First-principles data

## RbPtGa4Ge2 in P4/mmm
r²SCAN+rVV10 results
shear modulus of elasticity: 20 GPa
E: 51 GPa

## AlBeCuHgTe4(001) surface in I-4, tetragonal
r²SCAN+rVV10 results
surface energy: 0.5 J/m²

## CuCdAl2Si3BN8 in Pc
HSE06 results
net magnetic moment μ: 0.0 μB/atom

## SbSe2 in C2/m, monoclinic
r²SCAN+rVV10 results
elongation of the equilibrium crystal shape: 1.1
particle flatness (Wulff model): 1.31
Wulff area fraction of the main facet family: 29 %
mean surface energy of the equilibrium morphology: 0.28 J/m²
E_f of a 5 nm nanoparticle: -0.134 eV per atom
Wulff shape sphericity Ψ: 0.89

## B2BeO4 in R-3, rhombohedral
r2SCAN results
density ρ: 3.16 g/cm³
ΔE vs. competing phases: -25 meV per atom
cohesive energy of the solid: 6.64 eV per atom

## CaCu2O4 in I-42d, tetragonal
r2SCAN results
E_form: -1.4 eV per atom

## MoMn7As2 in P4mm
r2SCAN results
density ρ: 7.44 g/cm³
ΔE vs. competing phases: 105 meV per atom
cohesive energy of the solid: 3.51 eV per atom
DOS at EF: 0.60 per eV per atom

## Au14In3LiZn10 in P1, triclinic, temperature: 600
PET-MAD, by classical dynamics at 300 K results
coefficient of linear thermal expansion (CLTE) at room temperature from MD simulations using a universal machine-learning potential: 30.0 ppm/K

## neodymium tantalate in P21/c, monoclinic
r2SCAN results
high-frequency dielectric constant ε∞ (r2SCAN): 4.66
expt.: NdTaO4 (M-type fergusonite, I2/a, C2/c): electronic permittivity = 4.57 (ceramic, 300 K, infrared reflectivity fit)

## Hf11ZrNi12 in Imm2
r2SCAN results
average volume per atom: 16 Å^3/atom

## LaOSbZn(102) surface in P4/nmm, tetragonal
r²SCAN+rVV10 results
valence band maximum below the vacuum level: 3.5 eV

## HfZrO4 in Pc
r2SCAN results
K0: 214 GPa

## N2OSc4Si in P63/mmc, hexagonal
r2SCAN results
net magnetic moment μ: 0.0 μB/atom

## CsN6Sc3Zr2 in P-3m1, trigonal
r2SCAN results
theoretical smallest valence-to-conduction band separation at the same k-point: 1.82 eV

## AsSn2Te in R-3m, rhombohedral
r²SCAN+rVV10 results
E_form: -0.1 eV per atom

## LiRh2O4 in Pmn21
r2SCAN results
theoretical energy band gap: 0.0 eV